Computed values

Compound & Space group & Theory & Volume [Å³ per atom] & experiment \\
\hline
CsPt2Ag & R-3m & r2SCAN & 29 & - \\
ZnRa$_2$P$_2$ & Ibam, orthorhombic & r2SCAN+rVV10 & 30 & - \\
HgGeO3 & R-3 & r2SCAN+rVV10 & 12 & - \\
NiK$_2$As$_2$ & Cmcm, orthorhombic & r2SCAN & 26 & volume = 26.32 Å³/atom (diffraction) \\
Pd$_{13}$Sr$_3$Sb$_2$ & P4/mmm, tetragonal & r2SCAN & 19 & - \\
IrPTe & Pca21 & HSE06+D3 & 18 & - \\
CuBe2GaTe4 & I-42m & HSE06+D3 & 24 & - \\
Os$_4$Mn$_5$Re & Cmmm, orthorhombic & r2SCAN & 13 & - \\